DFT results

With PET-MAD-S 1.6 (machine-learned potential), we obtain for Cu₂Sc (I4/mmm) (+1.6% biaxial strain parallel to (001)) a strain energy per atom of 3.320 meV atom⁻¹ and a mean biaxial stress (tension positive) of 2.220 GPa.
With PBE, we obtain for ordered Zr₀.₅Ti₀.₅Si₂ (F222) a density of states within about 0.2 eV of the Fermi energy of 0.356 states/eV per atom.
Calculations on PdGe (P6₃/mmc) with rVV10 (remark: doubtful: it includes the strain energy of another functional's geometry) yield a formation energy per atom of -0.04 eV per atom.
Calculations on RhNb₃ (Pm-3n) (+0.8% biaxial strain parallel to (001)) with WC yield a density of states within about 0.2 eV of the Fermi energy of 0.773 states/eV per atom.
Calculations on WMoS2Te2 (P3m1) (+1.6% uniaxial strain along [1-100]) with LDA (remark: doubtful: the gap is so narrow that the bands may be crossed or inverted) yield a calculated E_gap of 0.11 eV.
Calculations on CsAlH4 (Cmc21) with LDA (remark: doubtful: it includes the strain energy of another functional's geometry) yield a total-energy difference E − E_I-4m2 of -14.64 meV atom⁻¹.
With r2SCAN, we obtain for 21R-SiC (R3m) (+1.6% biaxial strain in the (0001) plane) a me* of 0.43 m₀. Experiment gives unstrained SiC (phase not stated) an electron mass of 0.6 m_e (mean value).
Calculations on Sn₃La₅ (P6₃/mcm) with PBEsol yield a density of states within about 0.4 eV of the Fermi energy of 1.100 states/eV per atom.
With PBEsol0, we obtain for a two-dimensional (2D) nanosheet of ordered Ga₂Se₀.₅S₂.₅ a calculated lowest direct bandgap of 3.728 eV.
Calculations on NbHf₂FeO₈ (Cmm2) with PET-OMat-S (machine-learned potential) yield a wavenumber of the lowest-lying optical phonon at the Brillouin zone centre (negative if imaginary) of 64.07 cm^-1.
Calculations on Al₂MgO₄ spinel ((001) in-plane biaxial strain of -1.5%, no out-of-plane cell relaxation) with PBEsol yield an εs of 7.7. Measurements on unstrained Al2MgO4 (Fd-3m) find a static permittivity of 8.75 (microwave dielectric measurement).
With PBE+D3(BJ), we obtain for Sb₂Te₃ (R-3m) (-1.5% biaxial strain parallel to (0001)) a wavenumber of the lowest-lying optical phonon at the Brillouin zone centre (negative if imaginary) of 51.57 cm^-1.
With mBJ, we obtain for TiAl₂PbO₆ (P4/mmm) (under 2.5 GPa pressure) (remark: doubtful) a directionally averaged hole effective mass (harmonic mean) of 0.451 m₀.
Calculations on Sn₂SiGeO₈ (Pmmm) with MACE-MPA-0 (machine-learned potential) yield a V/N of 10.8 A^3/atom.
Calculations on GeSi₂N₄ (Pm) (uniaxial strain ∥ [100]: +1.6%) with PBEsol yield a length of lattice vector a of 7.887 Å, a unit cell dimension b of 2.962 Å, a c-axis lattice parameter of 7.752 Å, a volumetric mass density of 3.929 g/cm³, a ⟨dNN⟩ of 1.758 Å and a minimum first-shell distance around N of 1.722 Å.
Calculations on NiPSe₃ (R3) (-0.75% biaxial strain parallel to (0001)) with TASK yield a max. atomic spin moment ms of 1.381 μB.